Relaxed structures from a DFT study of interstitial Mo in AlN (P63mc)

They can include metastable forms and reference structures, such as a clean host or a free molecule. Learned potentials proposed many of the starting structures, and made any amorphous part.

A periodic cell (Al32MoN32, charge +3, net moment 1 μB), relaxed in HSE06 with forces of up to 0.10 eV/Å left:
65
Lattice="7.7677 2.6908 -4.9791 -1.5535 8.0724 -4.9791 7.7677 2.6908 4.9791" pbc="T T T"
Mo 6.49 10.623 -9.096
N 4.712 9.872 -8.076
N 7.709 9.917 -7.803
Al 3.122 8.968 -7.451
Al 6.17 8.845 -7.263
N 4.699 6.274 -5.56
N 7.765 6.423 -5.614
N 3.111 8.97 -5.561
N 10.762 11.615 -5.614
N 9.317 8.989 -5.507
N 6.192 8.992 -5.418
Al 7.777 4.72 -5.109
Al 12.243 12.457 -5.109
Al 4.676 4.492 -4.954
Al 3.136 7.167 -4.983
Al 9.354 7.194 -4.987
Al 10.89 9.854 -4.987
Al 6.196 7.183 -4.926
Al 4.619 9.902 -4.932
Al 7.778 9.877 -4.913
N 1.568 4.528 -3.086
N 4.671 4.496 -3.07
N 7.802 4.463 -3.096
N 10.876 4.498 -3.077
N 6.22 7.146 -3.053
N 9.346 7.125 -3.107
N 3.091 7.167 -3.086
N 12.448 7.181 -3.053
N 10.946 9.895 -3.107
N 13.985 9.884 -3.077
N 4.623 9.883 -3.038
N 7.802 9.863 -2.899
Al 6.13 8.927 -2.572
Al 9.494 8.886 -2.609
Al 3.121 3.625 -2.474
Al 0.014 3.656 -2.527
Al 4.649 6.273 -2.474
Al 7.79 6.292 -2.472
Al 10.912 6.28 -2.477
Al 3.07 8.948 -2.527
Al 12.46 8.961 -2.478
Al 6.172 3.629 -2.423
Al 1.571 6.285 -2.437
Al 9.421 3.714 -2.284
Al 7.907 9.803 -0.907
N 9.444 8.915 -0.707
N 1.531 0.928 -0.622
N 3.117 3.596 -0.585
N 6.213 3.605 -0.558
N 4.673 6.291 -0.585
N 7.782 6.3 -0.582
N 10.912 6.272 -0.58
N 6.191 8.999 -0.622
N 14.066 6.247 -0.521
N 9.305 3.62 -0.439
Al 3.119 1.811 0.009
Al 4.656 4.504 0.024
Al 7.73 4.528 0.047
Al 6.219 7.183 0.009
Al 9.357 7.18 -0.004
Al 10.874 4.521 0.053
N 7.748 4.534 1.941
N 10.918 4.519 1.927
Al 9.331 3.707 2.406
Al 6.22 3.601 2.511

A periodic cell (Al32MoN32, charge +5, net moment 1 μB), relaxed in DD-RSH-CAM with forces of up to 0.13 eV/Å left:
65
Lattice="7.7677 2.6908 -4.9791 -1.5535 8.0724 -4.9791 7.7677 2.6908 4.9791" pbc="T T T"
N 4.664 9.908 -8.091
N 7.754 9.874 -8.048
Al 6.179 8.966 -7.542
Al 3.204 9.073 -7.379
N 6.087 8.936 -5.651
N 4.622 6.331 -5.623
N 7.743 6.33 -5.593
N 10.857 11.62 -5.565
N 3.069 9.011 -5.524
N 9.318 9.096 -5.526
Al 7.577 9.736 -5.167
Al 11.057 9.736 -5.159
Al 7.729 4.549 -4.984
Al 4.747 4.601 -4.974
Al -0.027 7.215 -4.97
Al 3.095 7.2 -4.974
Al 6.18 7.184 -5.011
Al 9.284 7.21 -5.02
Al 4.636 9.903 -4.978
Al 12.477 12.614 -4.981
Al 9.307 10.786 -3.985
N 7.837 9.962 -3.172
N 10.777 9.957 -3.17
N 1.546 4.515 -3.052
N 4.65 4.488 -3.113
N 7.75 4.519 -3.094
N 3.121 7.18 -3.074
N 6.232 7.223 -3.122
N 9.289 7.213 -3.125
N 12.429 7.248 -3.147
N 4.677 9.91 -3.09
N 13.955 9.896 -3.144
N 10.873 4.535 -2.851
Al 10.873 6.427 -2.728
Al 9.235 3.57 -2.583
Al 4.709 6.283 -2.563
Al 3.189 8.947 -2.584
Al -0.042 3.638 -2.498
Al 3.101 3.618 -2.523
Al 6.216 3.618 -2.509
Al 1.557 6.32 -2.512
Al 7.754 6.297 -2.514
Al 6.212 8.994 -2.518
Al 12.435 9.019 -2.533
Al 9.296 8.892 -2.396
N 4.777 6.24 -0.682
N 9.338 3.545 -0.574
N 3.098 3.608 -0.591
N 6.242 3.587 -0.617
Mo 10.869 4.726 -0.585
N 7.812 6.291 -0.613
N 13.956 6.307 -0.618
N 10.86 6.505 -0.633
N 6.224 9.004 -0.632
N 9.293 9.023 -0.566
N 1.531 0.947 -0.543
Al 4.708 4.478 -0.065
Al 3.081 1.833 0
Al 7.712 4.534 0.024
Al 6.255 7.201 -0.048
Al 9.215 7.284 0.065
N 10.86 4.424 1.744
N 7.728 4.537 1.895
Al 6.187 3.633 2.471
Al 9.191 3.696 2.582

A periodic cell (Al32MoN32, charge +4, net moment 2 μB), relaxed in DD-RSH-CAM with forces of up to 0.17 eV/Å left:
65
Lattice="7.7677 2.6908 -4.9791 -1.5535 8.0724 -4.9791 7.7677 2.6908 4.9791" pbc="T T T"
N 4.663 9.909 -8.087
N 7.754 9.871 -8.054
Al 6.181 8.968 -7.541
Al 3.2 9.082 -7.36
N 4.628 6.335 -5.626
N 7.743 6.329 -5.598
N 6.093 8.933 -5.65
N 10.926 11.597 -5.601
N 3.071 9.015 -5.509
N 9.32 9.094 -5.531
Al 7.581 9.75 -5.169
Al 11.058 9.751 -5.163
Al 7.717 4.548 -4.984
Al 4.691 4.579 -4.991
Al -0.021 7.214 -4.969
Al 3.097 7.199 -4.978
Al 6.181 7.181 -5.012
Al 9.291 7.207 -5.019
Al 4.641 9.906 -4.979
Al 12.474 12.608 -4.987
Al 9.308 10.819 -3.957
N 12.426 7.25 -3.156
N 7.842 9.968 -3.168
N 10.774 9.962 -3.165
N 1.545 4.515 -3.058
N 4.648 4.486 -3.116
N 7.741 4.523 -3.1
N 3.123 7.177 -3.085
N 6.231 7.225 -3.121
N 9.286 7.215 -3.136
N 4.687 9.914 -3.097
N 13.953 9.898 -3.146
N 10.872 4.538 -2.881
Al 9.231 3.574 -2.58
Al 4.706 6.278 -2.565
Al 10.871 6.445 -2.627
Al 3.192 8.95 -2.584
Al -0.039 3.641 -2.506
Al 3.099 3.61 -2.525
Al 6.21 3.623 -2.512
Al 1.559 6.317 -2.516
Al 7.76 6.3 -2.513
Al 6.218 8.999 -2.52
Al 12.433 9.016 -2.535
Al 9.297 8.887 -2.397
N 4.777 6.239 -0.682
N 10.856 6.539 -0.691
N 9.273 3.524 -0.61
N 3.095 3.611 -0.603
N 6.231 3.589 -0.62
Mo 10.873 4.645 -0.578
N 7.815 6.293 -0.612
N 13.948 6.308 -0.618
N 6.232 9.005 -0.634
N 9.294 9.026 -0.569
N 1.527 0.951 -0.527
Al 4.694 4.477 -0.062
Al 6.262 7.2 -0.051
Al 3.08 1.846 0.036
Al 7.715 4.527 0.016
Al 9.269 7.262 0.045
N 10.859 4.425 1.816
N 7.728 4.537 1.897
Al 6.18 3.636 2.47
Al 9.194 3.706 2.602

A periodic cell (Al32MoN32, charge +2, net moment 2 μB), relaxed in DD-RSH-CAM with forces of up to 0.15 eV/Å left:
65
Lattice="7.7677 2.6908 -4.9791 -1.5535 8.0724 -4.9791 7.7677 2.6908 4.9791" pbc="T T T"
Mo 6.432 10.651 -9.156
N 4.687 9.85 -8.061
N 7.733 9.903 -7.742
Al 3.124 8.968 -7.446
Al 6.208 8.888 -7.279
N 4.696 6.272 -5.56
N 7.768 6.43 -5.616
N 3.107 8.968 -5.553
N 10.759 11.609 -5.616
N 9.328 8.982 -5.501
N 6.184 8.985 -5.415
Al 7.796 4.733 -5.096
Al 12.243 12.434 -5.095
Al 4.683 4.489 -4.953
Al 3.133 7.166 -4.979
Al 9.358 7.198 -4.983
Al 10.888 9.848 -4.983
Al 7.775 9.879 -4.951
Al 6.196 7.186 -4.931
Al 4.621 9.898 -4.939
N 1.578 4.519 -3.084
N 4.679 4.491 -3.069
N 7.81 4.494 -3.082
N 10.871 4.494 -3.069
N 6.222 7.143 -3.06
N 9.348 7.136 -3.102
N 3.105 7.163 -3.084
N 12.448 7.181 -3.053
N 10.937 9.889 -3.102
N 13.986 9.891 -3.069
N 4.62 9.884 -3.047
N 7.794 9.868 -2.894
Al 6.131 8.925 -2.569
Al 9.471 8.9 -2.599
Al 3.128 3.62 -2.473
Al 0.015 3.658 -2.529
Al 1.552 6.296 -2.453
Al 4.658 6.269 -2.473
Al 7.792 6.289 -2.467
Al 10.907 6.276 -2.478
Al 3.068 8.947 -2.528
Al 12.461 8.968 -2.478
Al 6.195 3.616 -2.444
Al 9.404 3.659 -2.299
Al 7.888 9.814 -0.854
N 9.435 8.92 -0.7
N 1.552 0.969 -0.648
N 3.124 3.599 -0.58
N 6.218 3.602 -0.567
N 4.674 6.284 -0.581
N 7.784 6.304 -0.575
N 10.913 6.276 -0.58
N 6.166 8.958 -0.649
N 14.063 6.248 -0.53
N 9.307 3.632 -0.436
Al 3.116 1.81 0.014
Al 4.664 4.5 0.023
Al 7.735 4.528 0.04
Al 10.871 4.52 0.048
Al 6.22 7.185 0.014
Al 9.358 7.183 0.001
N 7.747 4.536 1.932
N 10.921 4.519 1.919
Al 9.333 3.707 2.41
Al 6.224 3.599 2.511

A periodic cell (Al32MoN32, charge +1, net moment 1 μB), relaxed in DD-RSH-CAM with forces of up to 0.13 eV/Å left:
65
Lattice="7.7677 2.6908 -4.9791 -1.5535 8.0724 -4.9791 7.7677 2.6908 4.9791" pbc="T T T"
N 4.59 9.841 -8.019
N 7.857 9.832 -8.018
Al 6.221 8.918 -7.403
Al 3.09 8.957 -7.427
N 4.712 6.285 -5.551
N 7.782 6.435 -5.617
N 10.762 11.595 -5.616
N 3.113 8.967 -5.529
N 6.211 9.003 -5.53
N 9.335 8.979 -5.541
Al 7.774 4.742 -5.088
Al 12.225 12.449 -5.085
Al 3.176 7.172 -4.964
Al 9.359 7.211 -4.962
Al 10.877 9.842 -4.962
Al 7.779 9.876 -4.956
Al 4.669 4.497 -4.947
Al 6.216 7.228 -4.942
Al 4.657 9.887 -4.949
Mo 7.778 2.699 -4.128
N 1.588 4.49 -3.079
N 4.653 4.506 -3.056
N 10.889 4.506 -3.072
N 3.135 7.168 -3.079
N 9.343 7.177 -3.074
N 12.438 7.187 -3.05
N 10.9 9.872 -3.074
N 13.985 9.869 -3.072
N 7.769 4.583 -3.04
N 6.228 7.204 -3.05
N 4.661 9.877 -3.036
N 7.789 9.871 -3.04
Al 0.02 3.636 -2.529
Al 3.119 3.589 -2.468
Al 1.602 6.268 -2.458
Al 4.68 6.293 -2.468
Al 10.894 6.285 -2.47
Al 3.09 8.953 -2.528
Al 6.225 8.987 -2.472
Al 9.37 8.958 -2.527
Al 12.447 8.974 -2.47
Al 6.163 3.634 -2.42
Al 9.383 3.633 -2.424
Al 7.785 6.324 -2.449
N 1.568 0.908 -0.558
N 3.121 3.598 -0.572
N 9.305 3.598 -0.551
N 4.673 6.287 -0.572
N 7.787 6.299 -0.55
N 10.91 6.256 -0.572
N 13.99 6.29 -0.556
N 9.467 8.902 -0.639
N 6.227 8.976 -0.559
N 6.211 3.606 -0.546
Al 7.998 9.75 -0.109
Al 3.12 1.811 0.024
Al 4.66 4.502 0.034
Al 7.763 4.502 0.029
Al 10.845 4.482 0.037
Al 9.373 7.142 0.015
Al 6.221 7.18 0.024
N 7.774 4.505 1.943
N 10.872 4.484 1.93
Al 6.218 3.603 2.507
Al 9.326 3.595 2.507

A periodic cell (Al32MoN32), relaxed in DD-RSH-CAM with forces of up to 0.56 eV/Å left:
65
Lattice="7.7677 2.6908 -4.9791 -1.5535 8.0724 -4.9791 7.7677 2.6908 4.9791" pbc="T T T"
Mo 6.216 10.754 -9.054
N 4.5 9.79 -8.062
N 7.929 9.777 -8.062
Al 3.059 8.937 -7.413
Al 6.21 8.984 -7.414
N 7.775 6.425 -5.613
N 10.755 11.585 -5.611
N 4.702 6.277 -5.533
N 3.097 8.954 -5.506
N 6.201 9.001 -5.529
N 9.333 8.964 -5.522
Al 7.76 4.734 -5.031
Al 12.212 12.442 -5.03
Al 4.665 4.484 -4.921
Al 3.162 7.157 -4.944
Al 6.212 7.226 -4.939
Al 9.348 7.195 -4.947
Al 10.873 9.836 -4.947
Al 4.648 9.878 -4.938
Al 7.769 9.868 -4.948
N 1.6 4.464 -3.062
N 7.756 4.664 -3.084
N 3.151 7.148 -3.062
N 9.337 7.182 -3.06
N 10.88 9.854 -3.06
N 4.663 4.485 -3.03
N 10.863 4.49 -3.046
N 6.218 7.217 -3.041
N 12.426 7.179 -3.04
N 4.642 9.874 -3.026
N 7.772 9.867 -3.031
N 13.973 9.877 -3.047
Al 0.01 3.638 -2.514
Al 3.128 3.564 -2.452
Al 4.694 6.274 -2.452
Al 10.877 6.272 -2.454
Al 3.07 8.938 -2.513
Al 9.354 8.953 -2.509
Al 12.437 8.973 -2.454
Al 6.22 3.587 -2.43
Al 9.308 3.587 -2.434
Al 1.617 6.244 -2.443
Al 7.774 6.339 -2.436
Al 6.206 8.989 -2.444
N 3.116 3.583 -0.552
N 10.899 6.246 -0.554
N 4.671 6.276 -0.552
N 9.45 8.896 -0.631
N 1.558 0.903 -0.538
N 6.208 3.593 -0.543
N 9.289 3.586 -0.549
N 7.778 6.298 -0.528
N 13.973 6.285 -0.536
N 6.213 8.962 -0.542
Al 4.66 4.487 0.041
Al 7.753 4.493 0.04
Al 10.832 4.464 0.04
Al 9.367 7.139 0.034
Al 7.984 9.743 -0.046
Al 3.099 1.795 0.054
Al 6.212 7.183 0.053
N 10.842 4.463 1.939
N 7.754 4.5 1.952
Al 6.203 3.597 2.537
Al 9.302 3.589 2.537

A periodic cell (Al32MoN32, charge +6), relaxed in DD-RSH-CAM with forces of up to 0.30 eV/Å left:
65
Lattice="7.7677 2.6908 -4.9791 -1.5535 8.0724 -4.9791 7.7677 2.6908 4.9791" pbc="T T T"
N 7.782 9.847 -8.097
N 4.689 9.91 -8.021
Al 6.237 8.986 -7.511
Al 3.341 9.005 -7.206
N 4.639 6.281 -5.632
N 7.723 6.344 -5.616
N 6.184 8.98 -5.623
N 9.321 9.041 -5.582
N 3.164 8.974 -5.304
N 10.745 11.701 -5.325
Al 7.694 9.762 -5.084
Al 10.963 9.755 -5.097
Al 4.685 4.529 -4.973
Al 7.597 4.615 -4.996
Al 3.101 7.054 -4.991
Al 6.173 7.202 -5.008
Al 9.248 7.22 -5.041
Al 4.784 9.989 -4.985
Al 12.462 12.621 -4.925
Al 9.319 11.128 -3.787
Al 9.229 3.581 -3.266
N 9.258 7.225 -3.151
N 12.437 7.256 -3.158
Al 3.189 8.95 -3.246
N 1.559 4.489 -3.076
N 4.643 4.485 -3.097
N 7.714 4.56 -3.126
N 3.112 7.144 -3.111
N 6.212 7.231 -3.122
N 4.708 9.944 -3.113
N 13.952 9.915 -3.129
N 7.861 10.016 -3.118
N 10.765 10.008 -3.125
N 10.87 4.497 -2.883
Al 10.859 6.427 -2.945
Al 6.228 3.639 -2.494
Al -0.042 3.652 -2.509
Al 3.103 3.658 -2.466
Al 1.561 6.298 -2.521
Al 4.691 6.295 -2.542
Al 7.737 6.314 -2.504
Al 6.182 8.982 -2.507
Al 12.451 9.008 -2.532
Al 9.304 8.911 -2.448
Mo 10.873 4.558 -0.964
N 4.713 6.295 -0.659
N 10.856 6.323 -0.651
N 6.271 3.643 -0.614
N 7.779 6.295 -0.605
N 13.923 6.284 -0.611
N 6.173 8.993 -0.633
N 9.307 8.951 -0.61
Al 3.095 1.828 -0.53
N 3.105 3.662 -0.501
N 1.468 0.903 -0.326
N 9.452 3.635 -0.32
Al 4.729 4.533 -0.066
Al 6.219 7.2 -0.034
Al 9.252 7.195 0.033
Al 7.743 9.749 -0.018
Al 7.732 4.571 0.071
N 7.716 4.533 1.955
Al 6.155 3.635 2.486
N 10.868 4.394 2.464
Al 9.069 3.63 2.754

A periodic cell (Al32MoN32, charge +4), relaxed in DD-RSH-CAM with forces of up to 0.19 eV/Å left:
65
Lattice="7.7677 2.6908 -4.9791 -1.5535 8.0724 -4.9791 7.7677 2.6908 4.9791" pbc="T T T"
Mo 6.633 10.535 -9.009
N 4.757 9.896 -8.115
N 7.734 9.903 -7.813
Al 3.108 8.967 -7.461
Al 6.074 8.79 -7.224
N 4.694 6.284 -5.562
N 7.759 6.407 -5.604
N 3.111 8.979 -5.573
N 10.776 11.629 -5.604
N 9.32 8.986 -5.505
N 6.194 8.993 -5.414
Al 7.732 4.692 -5.131
Al 12.247 12.511 -5.13
Al 4.658 4.503 -4.957
Al 3.131 7.172 -4.99
Al 9.347 7.181 -4.985
Al 10.897 9.866 -4.985
Al 6.195 7.175 -4.918
Al 4.612 9.91 -4.923
Al 7.783 9.875 -4.908
N 7.805 4.41 -3.137
N 1.564 4.521 -3.089
N 4.669 4.497 -3.071
N 10.882 4.503 -3.075
N 9.346 7.118 -3.109
N 3.095 7.174 -3.089
N 12.443 7.183 -3.07
N 10.952 9.899 -3.108
N 13.984 9.876 -3.074
N 6.22 7.154 -3.047
N 4.622 9.885 -3.033
N 7.804 9.863 -2.905
Al 6.125 8.935 -2.579
Al 9.51 8.877 -2.616
Al 3.122 3.621 -2.474
Al 0.013 3.653 -2.516
Al 4.654 6.274 -2.474
Al 7.785 6.304 -2.483
Al 10.921 6.29 -2.479
Al 12.456 8.948 -2.479
Al 3.072 8.951 -2.516
Al 6.169 3.631 -2.428
Al 1.642 6.244 -2.414
Al 9.421 3.824 -2.245
Al 7.911 9.8 -0.964
N 9.438 8.919 -0.716
N 1.496 0.89 -0.584
N 3.109 3.592 -0.589
N 6.213 3.604 -0.565
N 4.672 6.301 -0.589
N 7.776 6.295 -0.595
N 10.9 6.271 -0.582
N 6.207 9.046 -0.585
N 14.031 6.268 -0.544
N 9.305 3.62 -0.435
Al 3.115 1.815 0.011
Al 4.652 4.507 0.012
Al 6.215 7.182 0.011
Al 9.35 7.182 -0.012
Al 7.719 4.529 0.056
Al 10.881 4.526 0.061
N 7.747 4.535 1.946
N 10.911 4.516 1.932
Al 9.32 3.708 2.4
Al 6.208 3.608 2.502

A periodic cell (Al32MoN32, charge +3, net moment 1 μB), relaxed in DD-RSH-CAM with forces of up to 0.11 eV/Å left:
65
Lattice="7.7677 2.6908 -4.9791 -1.5535 8.0724 -4.9791 7.7677 2.6908 4.9791" pbc="T T T"
Mo 6.487 10.625 -9.104
N 4.716 9.873 -8.076
N 7.706 9.919 -7.8
Al 3.122 8.968 -7.451
Al 6.175 8.85 -7.26
N 4.699 6.275 -5.559
N 7.765 6.419 -5.612
N 3.111 8.971 -5.562
N 10.766 11.617 -5.612
N 9.318 8.988 -5.509
N 6.192 8.99 -5.416
Al 7.775 4.718 -5.111
Al 12.243 12.46 -5.111
Al 4.674 4.493 -4.952
Al 3.135 7.167 -4.983
Al 9.353 7.194 -4.987
Al 10.889 9.854 -4.987
Al 6.197 7.183 -4.925
Al 4.62 9.901 -4.932
Al 7.778 9.877 -4.918
N 1.567 4.527 -3.086
N 4.671 4.496 -3.068
N 7.804 4.459 -3.097
N 10.874 4.496 -3.074
N 6.22 7.147 -3.053
N 9.347 7.126 -3.108
N 3.092 7.167 -3.086
N 12.447 7.181 -3.053
N 10.945 9.894 -3.108
N 13.985 9.886 -3.074
N 4.623 9.883 -3.039
N 7.802 9.863 -2.897
Al 6.13 8.927 -2.573
Al 9.495 8.886 -2.608
Al 3.12 3.625 -2.473
Al 0.013 3.657 -2.525
Al 4.649 6.274 -2.473
Al 7.79 6.292 -2.472
Al 10.912 6.279 -2.477
Al 3.069 8.948 -2.526
Al 12.461 8.961 -2.477
Al 6.171 3.63 -2.421
Al 1.567 6.287 -2.442
Al 9.42 3.707 -2.281
Al 7.909 9.802 -0.915
N 9.442 8.916 -0.709
N 1.531 0.923 -0.623
N 3.116 3.595 -0.584
N 6.214 3.605 -0.557
N 4.673 6.292 -0.584
N 7.782 6.3 -0.582
N 10.911 6.272 -0.58
N 6.194 9.002 -0.622
N 14.065 6.248 -0.523
N 9.307 3.622 -0.437
Al 3.119 1.81 0.011
Al 4.656 4.504 0.024
Al 7.732 4.528 0.047
Al 6.22 7.183 0.011
Al 9.357 7.181 -0.004
Al 10.875 4.521 0.054
N 7.749 4.535 1.94
N 10.918 4.519 1.927
Al 9.33 3.708 2.406
Al 6.22 3.601 2.507

A periodic cell (Al32MoN32, charge +3, net moment 3 μB), relaxed in DD-RSH-CAM with forces of up to 0.12 eV/Å left:
65
Lattice="7.7677 2.6908 -4.9791 -1.5535 8.0724 -4.9791 7.7677 2.6908 4.9791" pbc="T T T"
Mo 6.422 10.661 -9.132
N 4.726 9.877 -8.084
N 7.722 9.909 -7.762
Al 3.129 8.969 -7.449
Al 6.216 8.877 -7.251
N 4.701 6.274 -5.558
N 7.767 6.435 -5.619
N 3.112 8.971 -5.56
N 10.753 11.607 -5.619
N 9.326 8.983 -5.505
N 6.188 8.988 -5.397
Al 7.755 4.736 -5.145
Al 12.219 12.468 -5.145
Al 3.14 7.167 -4.981
Al 9.357 7.196 -4.986
Al 10.89 9.85 -4.987
Al 4.668 4.497 -4.949
Al 6.194 7.185 -4.922
Al 4.619 9.899 -4.929
Al 7.782 9.875 -4.934
N 7.806 4.449 -3.104
N 1.574 4.52 -3.088
N 4.669 4.497 -3.065
N 10.865 4.486 -3.068
N 9.347 7.119 -3.107
N 3.101 7.165 -3.088
N 12.44 7.185 -3.056
N 10.951 9.897 -3.107
N 13.99 9.899 -3.068
N 6.224 7.145 -3.049
N 4.62 9.883 -3.032
N 7.805 9.862 -2.892
Al 6.132 8.928 -2.578
Al 9.503 8.881 -2.614
Al 3.119 3.623 -2.47
Al 0.016 3.665 -2.534
Al 1.558 6.293 -2.459
Al 4.651 6.276 -2.47
Al 7.793 6.285 -2.47
Al 10.909 6.269 -2.476
Al 3.062 8.942 -2.534
Al 12.469 8.97 -2.476
Al 6.159 3.636 -2.409
Al 9.417 3.658 -2.272
Al 7.926 9.792 -0.93
N 9.454 8.909 -0.71
N 1.528 0.909 -0.615
N 3.114 3.586 -0.58
N 6.211 3.606 -0.55
N 4.68 6.298 -0.58
N 7.783 6.298 -0.58
N 10.914 6.271 -0.579
N 6.205 9.011 -0.615
N 14.055 6.253 -0.537
N 9.307 3.626 -0.418
Al 3.117 1.8 0.019
Al 4.65 4.507 0.025
Al 6.228 7.189 0.019
Al 9.359 7.176 -0.002
Al 7.734 4.529 0.05
Al 10.871 4.522 0.058
N 7.747 4.537 1.947
N 10.921 4.516 1.931
Al 9.331 3.705 2.401
Al 6.212 3.606 2.496

A periodic cell (Al32MoN32, charge +6), relaxed in HSE06 with forces of up to 0.14 eV/Å left:
65
Lattice="7.7677 2.6908 -4.9791 -1.5535 8.0724 -4.9791 7.7677 2.6908 4.9791" pbc="T T T"
N 7.782 9.848 -8.088
N 4.69 9.912 -8.022
Al 6.235 8.983 -7.511
Al 3.344 9 -7.209
N 4.64 6.281 -5.633
N 7.723 6.342 -5.616
N 6.177 8.973 -5.625
N 9.322 9.049 -5.574
N 3.163 8.973 -5.302
N 10.747 11.697 -5.321
Al 7.686 9.758 -5.083
Al 10.971 9.757 -5.097
Al 4.683 4.528 -4.974
Al 7.598 4.613 -4.996
Al 3.101 7.052 -4.988
Al 6.172 7.2 -5.008
Al 9.246 7.224 -5.043
Al 4.785 9.99 -4.983
Al 12.455 12.618 -4.928
Al 9.319 11.12 -3.795
Al 9.234 3.584 -3.258
N 9.253 7.223 -3.152
N 12.44 7.258 -3.16
Al 3.183 8.955 -3.24
N 1.558 4.491 -3.073
N 4.643 4.488 -3.098
N 7.717 4.561 -3.122
N 3.111 7.149 -3.104
N 6.212 7.232 -3.121
N 4.702 9.947 -3.109
N 13.954 9.913 -3.131
N 7.856 10.008 -3.115
N 10.768 10 -3.121
Al 10.858 6.43 -2.954
N 10.87 4.505 -2.894
Al 6.227 3.641 -2.496
Al -0.041 3.65 -2.511
Al 3.105 3.659 -2.47
Al 1.563 6.3 -2.513
Al 4.69 6.298 -2.542
Al 7.735 6.315 -2.5
Al 6.181 8.986 -2.508
Al 12.448 9.01 -2.534
Al 9.303 8.907 -2.445
Mo 10.869 4.562 -0.963
N 4.719 6.293 -0.66
N 10.856 6.338 -0.655
N 6.276 3.642 -0.617
N 7.781 6.295 -0.604
N 13.923 6.283 -0.609
N 6.172 8.995 -0.631
N 9.306 8.953 -0.606
Al 3.094 1.83 -0.532
N 3.105 3.666 -0.501
N 1.47 0.901 -0.326
N 9.444 3.624 -0.324
Al 4.735 4.531 -0.069
Al 6.223 7.201 -0.035
Al 9.255 7.196 0.035
Al 7.742 9.749 -0.014
Al 7.74 4.568 0.068
N 7.718 4.532 1.952
Al 6.155 3.637 2.488
N 10.869 4.395 2.452
Al 9.07 3.625 2.75
